formula; symmetry; case; theory; remark; result; experimental value
Ga4 N3 P1; No. 215; at the lattice parameters of Al4N3P; r2SCAN; -; lowest optical-branch frequency at the BZ center (negative for an imaginary mode) 156.1 cm^-1; -
cubic MoC; Fm-3m; -; PBE; -; mean atomic volume 10.4 Å^3/atom; -
C1 Mg1 Se1 Zr1; No. 156; -; PET-OMAD-S+D3(BJ) (machine-learned potential); -; mean atomic volume 20.7 Å^3/atom; -
Cl1 I1 Sb2 Te2; No. 156; -; PBE+D3(BJ); -; formation energy from the elements -0.44 eV/atom; -
BaBe3O4; P-62c; -; revPBE; -; "shear modulus (VRH average) 72.99 GPa; aggregate Young's modulus Y (VRH) 183.4 GPa; c11 253.5 GPa; c12 83.53 GPa; c13 53.17 GPa"; -
Al1 In2 N1 Sb2; No. 12; -; r2SCAN; -; electronic density of states near the Fermi level (within about 0.4 eV) 0.319 states/eV per atom; -
Ge1 Si1; No. 8; shear strain of +4.5% between the [010] and [001] directions; Tersoff (force field); -; "total energy per atom referenced to zero strain 6.709 meV per atom; shear stress τ 2.230 GPa"; -
scandium tin nitride (Sc3SnN); No. 221; -; PBEsol; without LO-TO splitting; top zone-centre optical mode 495 cm^-1; -
Cu; Fm-3m; -; WC; doubtful; bulk modulus K 176 GPa; bulk modulus = 142 GPa (fcc)
AuCu; P-6m2; -; EAM (force field); -; mean atomic volume 13.9 Å^3/atom; AuCu (P4/mmm): volume = 14.39 Å³/atom (diffraction)
tungsten molybdenum oxide (WMoO6); No. 38; P = 1.5 GPa; HSE06@PBE; -; theoretical minimum direct energy gap 3.031 eV; -
Sb2Te3 (antimony(III) telluride); No. 166; +2% (0001) biaxial strain; PBEsol+D3(BJ); -; mean atomic volume 31.2 Å^3/atom; unstrained Sb2Te3 (R-3m): volume = 31.97 Å³/atom (302 K, diffraction)
lithium carbide (LiC); No. 71; -2% (001) biaxial strain; MACE-MPA-0 (machine-learned potential); without LO-TO splitting; top zone-centre optical mode 1771 cm^-1; unstrained LiC (Immm): highest zone-centre phonon = 1872 cm⁻¹ (powder, Raman at room temperature)
potassium bismuth oxide (KBiO2); No. 166; P = 15 GPa; PET-MAD-S 1.6 (machine-learned potential); without LO-TO splitting; top zone-centre optical mode 474 cm^-1; -
ZrSe2; -; sheet, +6% uniaxial strain in its plane, at right angles to a shortest lattice vector; PBEsol; -; "total energy per atom referenced to zero strain 27.46 meV per atom; uniaxial stress (tension positive) 3.516 N/m"; -
MoPt5 intermetallic; No. 8; +1% (001) biaxial strain; MACE-MPA-0 (machine-learned potential); -; "total energy per atom referenced to zero strain 2.190 meV per atom; avg. in-plane stress (+ = tension) 2.138 GPa"; -
LaLiGa3 intermetallic; No. 119; -; PET-MAD-S 1.6 (machine-learned potential); -; "shear modulus (VRH average) 39.65 GPa; aggregate Young's modulus Y (VRH) 98.40 GPa; c11 118.7 GPa; c12 44.38 GPa; c13 39.58 GPa; c33 90.53 GPa"; -
tantalum niobium phosphide (TaNbP2); No. 187; -; r2SCAN; doubtful; avg. Fermi velocity vF 3.387 10⁵ m/s; -
cesium niobium oxide (Cs3NbO8); No. 121; -; PBEsol; -; mean atomic volume 18.7 Å^3/atom; -
Nb2 S3 Se1; -; 2D sheet; r2SCAN; -; theoretical band gap 0.00 eV; -
Ga1 In1 Se1 Te1; No. 69; [100] axis strained by +3.6%, remaining dimensions unchanged; PBE; -; "average nearest-neighbor distance 2.775 angstrom; minimum distance from Ga to its nearest neighbors 2.480 angstrom; first-shell Ga bond distance (max.) 2.701 angstrom"; -
InGa3Sb4; P-4m2; -; PET-OMat-S+D3(BJ) (machine-learned potential); without LO-TO splitting; top zone-centre optical mode 218 cm^-1; -
zinc-blende aluminum arsenide; -; -; PBE; -; "mean clamped-ion dielectric constant 9.540; directionally averaged long-wavelength refractive index 3.089; extraordinary minus ordinary refractive index 0.000"; electronic permittivity = 8.16 (zincblende), refractive index = 3.1 (at 676.6 nm)
orthorhombic perovskite BTO; -; -; GW (G₀W₀@PBE); -; theoretical minimum direct energy gap 4.512 eV; BaTiO3 (tetragonal, P4mm): smallest direct gap = 3.13 eV (single crystal, 298 K, from k^2 extrapolation, optical absorption edge)
sodium mercury phosphide (NaHgP); No. 186; at the lattice parameters of NaSnP; PBEsol; -; "average nearest-neighbor distance 2.642 angstrom; mean distance d_avg of the 3 nearest atoms from the Hg site 2.439 angstrom"; -
CoAgAl2 intermetallic; No. 123; -; MACE-MPA-0 (machine-learned potential); -; formation energy from the elements -0.33 eV/atom; -
Mg2CdHg2Te5; I-4m2; -3% biaxial strain in the (110) plane; PBE; -; conduction-band effective mass 0.07 m_e; -
Fe3Co4Pt5 intermetallic; No. 47; -; r2SCAN; doubtful: it includes the strain energy of another functional's geometry; formation energy from the elements -0.25 eV/atom; -
PtHgIn intermetallic; No. 156; -3.6% biaxial strain in (0001), no Poisson relaxation; WC; -; electronic density of states near the Fermi level (within about 0.2 eV) 0.385 states/eV per atom; -
V2FeAu intermetallic; No. 123; P = 16 GPa; PBEsol; doubtful; magnetic moment 0.14 μ_B/atom; -
Hg5 Se2 Te3; No. 160; -; PBE; -; mean atomic volume 34.5 Å^3/atom; -
sodium iron nitride (NaFeN); No. 186; -1% (10-10) biaxial strain; PBEsol; -; "total energy per atom referenced to zero strain 1.466 meV per atom; avg. in-plane stress (+ = tension) -1.829 GPa"; -